First-principles data

According to PBE, SrAg4PbO4 (C2) ((010) in-plane biaxial strain of +1.5%) has a calculated E_g of 1.83 eV.
At the PBEsol level, Ba3SrCo4O12 (Pm) (nonmagnetic calculation) shows an average volume per atom of 12.5 Å³/atom.
According to LDA, Ge3C (R3m) (at p = 8 GPa) has an average volume per atom of 15.2 Å³/atom.
According to RPBE, 2H delafossite copper gallium oxide has a calculated direct gap E_g,dir of 1.782 eV. Experimentally, CuGaO2 (Pna21) has an optical gap of 1.47 eV (at an unstated temperature, by diffuse reflectance, on a powder).
According to GFN1-xTB (tight binding), InGa2N3 (Cm) (ordered Cm structure with 44% unlike-atom pairs) has a ΔE relative to the Cm ordered structure (50% unlike pairs) of 17.10 meV/atom.
According to SCAN, a 2D slab of WMo2S6 has a calculated E_g of 1.92 eV.
According to LDA, InBN2 (P3m1) has a formation energy of -0.13 eV per atom.
According to PBEsol, ZnGa6SiN8 (Pm) has a calculated E_g of 1.64 eV.